| formula | space group | system | method | remark | result | experiment |
|---|---|---|---|---|---|---|
| Pb$_{5}$Te$_{2}$I$_{6}$ | C2/m | - | SCAN | - | m$_{h}$* (harmonic average over directions) 1.196 m₀ | - |
| FeCr$_{2}$Te$_{4}$ | C2/m | - | optB88-vdW | - | magnetization M 0.89 μB/atom | - |
| VFe$_{5}$Al$_{4}$ | P4/mmm | - | SevenNet-l3i5 (machine-learned potential) | - | formation enthalpy -0.40 eV atom⁻¹ | - |
| HfZr3Si2C6 | P3m1 | - | rMS-RPBEl | doubtful | conduction-band effective mass 0.62 m₀ | - |
| MoCrGaC | P$\bar{3}$m1 | - | HSE06 hybrid DFT | doubtful: it includes the strain energy of another functional's geometry | formation enthalpy 0.15 eV atom⁻¹ | - |
| NaCdCl3 | R-3 | - | DFT (PBEsol) | - | conduction-band effective mass 0.39 m₀ | - |
| VNbMoMn | P42/mmc | - | SevenNet-l3i5 (machine-learned potential) | - | frequency of the lowest Γ-point optical mode (negative values denote imaginary frequencies) 105.5 1/cm | - |
| Ru6Ga5P | Immm | - | HSE06 hybrid DFT | - | formation enthalpy -0.51 eV atom⁻¹ | - |
| CdZn$_{3}$S$_{2}$Se$_{2}$ | Cmm2 | - | HLE17 | - | conduction-band effective mass 0.19 m₀ | - |
| ordered Zr$_{0.5}$Ti$_{0.5}$Pt$_{5}$ | C2/m | - | EAM (force field) | - | cell volume per atom 15.9 Å³/atom | - |
| SrSnZr$_{2}$O$_{6}$ | R3 | - | G0W0+BSE | - | n$_{BSE}$(589 nm) 2.146 | - |
| MnGeTe$_{4}$ | C2/m | - | rVV10 | - | formation enthalpy -0.07 eV atom⁻¹ | - |
| Hf$_{2}$VTe$_{6}$ | C2/m | - | MGGAC | - | magnetization M 0.18 μB/atom | - |
| TiReTe$_{4}$ | Pmmn | - | r²SCAN+rVV10 | - | formation enthalpy -0.36 eV atom⁻¹ | - |
| trigonal Mn$_{4}$WNb | P$\bar{3}$m1 | - | BLYP | - | formation enthalpy -0.09 eV atom⁻¹ | - |
| Li$_{2}$YbLuF$_{8}$ | I$\bar{4}$ | - | r²SCAN0 | 4f levels left out | calculated band gap 11.46 eV | - |
| FePt$_{3}$Mg$_{2}$ | P4/mmm | - | HSE12s | - | cell volume per atom 15.2 Å³/atom | - |
| MnCr$_{2}$SnSe$_{6}$ | R3 | constrained to the MnCr$_{2}$GeSe$_{6}$ lattice | PBEsol+DMFT | - | largest paramagnetic-state d-shell local moment at long times 4.269 μB; maximum instantaneous local moment of a d shell 4.336 μB | - |
| Ti$_{4}$AlC$_{2}$O | P$\bar{6}$m2 | - | DFT (PBEsol) | - | frequency of the lowest Γ-point optical mode (negative values denote imaginary frequencies) 108.6 1/cm | - |
| LuGeSi | Cmcm | constrained to the YGeSi lattice | DFT (PBEsol) | - | Θ$_{D}$ (elastic) 306.7 K | - |
| La$_{2}$Au$_{6}$Al | P$\bar{3}$m1 | - | r2SCAN meta-GGA | - | bulk modulus 98 GPa | - |
| Mo$_{2}$WVSe$_{5}$Te$_{3}$ | Pm | at 4.5 GPa | r²SCAN+D3(BJ) | doubtful: the average over energy may be far from the value at the Fermi level itself, and can even change the other way | density of states within about 0.4 eV of the Fermi energy 0.343 states/eV per atom | - |
| magnesium metagermanate (MgGeO$_{3}$) | P4mm | - | r²SCAN+rVV10 | - | cell volume per atom 11.2 Å³/atom | MgGeO3 (C2/c): volume = 10.88 Å³/atom (293 K, diffraction) |
| ordered ZnS$_{0.5}$Te$_{0.5}$ | I$\bar{4}$2d | - | r2SCAN meta-GGA | - | formation enthalpy -0.74 eV atom⁻¹ | - |
| Sc$_{5}$PSe$_{4}$ | I4/m | +0.8% strain applied along the [100] axis | r2SCAN meta-GGA | - | cell parameter along the c axis 5.422 Å; density 4.670 g/cc; ⟨d$_{NN}$⟩ 2.621 Å; shortest bond length from Sc to its first coordination sphere 2.522 Å; longest Sc bond length in the first coordination shell 2.927 Å; mean transverse strain ε$_{trans}$ -0.161 % | - |
| beta-CuCNS | P6$_{3}$mc | -1.5% strain applied along the [11$\bar{2}$0] axis | HSE06 hybrid DFT | - | lattice parameter a 3.899 Å; cell parameter along the c axis 10.95 Å; density 2.835 g/cc; ⟨d$_{NN}$⟩ 1.476 Å; shortest bond length from C to its first coordination sphere 1.161 Å; longest C bond length in the first coordination shell 1.161 Å | unstrained CuCNS (β, 2H, P63mc): a = 3.856, c = 10.97 Å (single crystal, X-ray diffraction); unstrained CuCNS (phase not stated): density = 2.85 g/cm³ (288 to 298 K) |
| La$_{2}$CoCuGe$_{2}$ | P$\bar{6}$m2 | - | r2SCAN meta-GGA | - | cell volume per atom 21.5 Å³/atom | - |
| carbon subsulfide (C$_{3}$S$_{2}$) | Cmce | [100], [010] shear strain component = +4.5% | PBE0 | - | calculated band gap 3.54 eV | - |
| Ga$_{4}$Al$_{3}$P$_{3}$Sb$_{4}$ | R3m | under biaxial strain of +0.8% in the (0001) plane | r2SCAN meta-GGA | - | cell volume per atom 25.6 Å³/atom | - |
| LaTaN$_{2}$O | Fmmm | under biaxial strain of +1% in the (100) plane | HSE06 hybrid DFT | - | cell volume per atom 13.2 Å³/atom | - |
| Ruddlesden–Popper bilayer strontium ruthenate | I4/mmm | under biaxial strain of -1.6% in the (001) plane | DFT (PBEsol) | doubtful | cell volume per atom 12.7 Å³/atom | unstrained Sr3Ru2O7 (I4/mmm): volume = 12.96 Å³/atom (diffraction) |
| TiSnPtS$_{6}$ | P$\bar{3}$1c | - | r²SCAN+rVV10 | - | formation enthalpy -0.82 eV atom⁻¹ | - |